First-principles data

According to HSE06, FeB-type titanium monosilicide (+1% biaxial strain in the (001) plane, other dimensions held) has a softest optical mode frequency at q = 0 (negative if unstable) of 175.2 cm⁻¹.
According to PBEsol, cubic MgZrIrIn (F-43m, #216) (-3% uniaxial strain along [110]) has a volume per atom of 17.5 Å³ per atom.
At the r2SCAN level, orthorhombic WTi3N4 (Cmm2, #35) shows a volume per atom of 9.8 Å³ per atom.
According to r2SCAN, tetragonal Na2MnI5Br (I4mm, #107) has a total magnetic moment per atom of 0.34 Bohr magnetons per atom.
At the evGW@r2SCAN level, monoclinic GeSnS3Se (Pm, #6) shows a calculated VBM–CBM gap of 1.55 eV.
According to PBEsol, orthorhombic BeZn4Se4Te (Imm2, #44) has a softest optical mode frequency at q = 0 (negative if unstable) of 46.08 cm⁻¹.
At the PBEsol level, rhombohedral Ga2PSb (R3m, #160) shows a volume per atom of 24.2 Å³ per atom.
According to LDA (VWN), BeCd2Se3 (P3m1) has a hole effective mass (harmonic mean over directions) of 0.233 m0.
At the HSE06 level, monoclinic silicon dioxide (SiO2) (P21, #4) shows a calculated direct band gap of 7.428 eV. As measured, SiO2 (P42/mnm) has an optical gap of 8.75 eV (single crystal, 290 K, optical absorption threshold).
At the LDA+SOC level, GeSSe (P-3m1) (remark: doubtful: it includes the strain energy of another functional's geometry) shows an E_f of -0.22 eV per atom.
According to rVV10, monoclinic RbTaSCl4 (C2, #5) has a calculated VBM–CBM gap of 2.30 eV.
According to PET-OMAD-S (machine-learned potential), orthorhombic Ti3Rh (Cmcm, #63) has a Hill shear modulus of 50.93 GPa, a modulus of elasticity (Hill average) of 136.2 GPa, a Poisson's ratio (Hill) of 0.338, a polycrystalline longitudinal sound velocity of 5.542 km/s, a transverse acoustic velocity vT in polycrystalline form of 2.745 km/s and a θD^el of 370.8 K.
According to LDA, monoclinic BiAsTe2S (P2/m, #10) has a volume per atom of 27.6 Å³ per atom.
According to PBE0, orthorhombic Zn2AlNO2 (Cmc21, #36) has a volume per atom of 11.4 Å³ per atom.
At the MACE-MPA-0 (machine-learned potential) level, rhombohedral Na2SnTeO6 (R-3, #148) shows a C11 of 246.9 GPa, a C12 of 86.78 GPa, a C13 of 72.25 GPa, a C33 of 213.4 GPa and a C44 of -27.45 GPa.
According to r2SCAN, cubic W2ZnO4 (Fd-3m, #227) (-0.75% biaxial strain in the (111) plane) has a N(E) within ~0.4 eV of EF of 0.385 states/eV per atom, a strain energy per atom of 0.287 meV atom⁻¹ and an average in-plane normal stress (+ tensile, − compressive) of -0.530 GPa.
At the r2SCAN level, bilayer nickelate La326 shows a N(E) within ~0.4 eV of EF of 0.192 states/eV per atom.
According to PET-MAD-S 1.6 (machine-learned potential), orthorhombic In4Sb3Bi (Amm2, #38) has a volume per atom of 35.8 Å³ per atom.
At the HSE06 level, hcp Ru (P63/mmc) (+3% uniaxial strain along [0001], other dimensions held) (remark: without LO-TO splitting) shows a top zone-centre optical mode of 218 cm⁻¹.
At the HSE06 level, NbMoSeTe3 (P3m1) (-3% biaxial strain in the (0001) plane) shows a calculated VBM–CBM gap of 0.00 eV.
At the AM05 level, MgLa2GaN (P4/mmm) shows a volume per atom of 22.4 Å³ per atom.
According to HSE06, LaTi2Ir2 (I4/mmm) has a volume per atom of 19.9 Å³ per atom.
At the PBEsol level, Zr2N2O (I4/mmm) (remark: doubtful: it relaxed to a cell whose proportions differ from the given one's by over 8%) shows a static k value of 14.9.
At the r2SCAN level, orthorhombic In2Al2As3P (Pmm2, #25) shows a mass density of 4.509 g cm⁻³, a mean nearest-neighbour (NN) spacing of 2.485 angstrom, a lattice parameter along the a axis of 4.115 angstrom, a b of 4.128 angstrom, a c lattice constant of 11.69 angstrom and an average distance from the P site to its 4 nearest neighbors of 2.487 angstrom.
According to r2SCAN, tetragonal Zn2SSe (P-4m2, #115) (+2.4% biaxial strain in the (001) plane) (remark: doubtful: two programs disagree under PBEsol) has a softest optical mode frequency at q = 0 (negative if unstable) of 66.37 cm⁻¹.
At the r2SCAN+rVV10 level, lonsdaleite (carbon) (P63/mmc, #194) (started as lonsdaleite) shows a volume per atom of 5.7 Å³ per atom. Experiment gives it a volume of 5.56 Å³/atom (diffraction).
At the HISS level, rhombohedral MgHg2ZnTe4 (R3m, #160) shows a volume per atom of 32.8 Å³ per atom.
According to HSE06, tetragonal Al4P3As (P-4m2, #115) (+1.6% uniaxial strain along [100], other dimensions held) has a calculated VBM–CBM gap of 2.08 eV.
At the r2SCAN+rVV10 level, monoclinic HfZrCl4 (Pm, #6) (remark: doubtful: it includes the strain energy of another functional's geometry) shows a mixing energy relative to ZrCl2 and HfCl2 in the R3m structure of 0.045 meV atom⁻¹.
According to HSE06, trigonal TiMo2SiC4 (P3m1, #156) (remark: doubtful) has a calculated VBM–CBM gap of 0.27 eV.
At the r2SCAN level, YSc2InN4 (Pmm2) (-1% biaxial strain in the (010) plane) shows a lattice parameter along the a axis of 3.258 angstrom, a b of 4.693 angstrom, a c lattice constant of 6.505 angstrom, a mass density of 5.838 g cm⁻³, a mean nearest-neighbour (NN) spacing of 2.264 angstrom and a shortest bond length from Sc to its first coordination sphere of 2.226 angstrom.
At the PBEsol level, hexagonal Li2Sr2PSb (P-6m2, #187) shows a softest optical mode frequency at q = 0 (negative if unstable) of 80.31 cm⁻¹.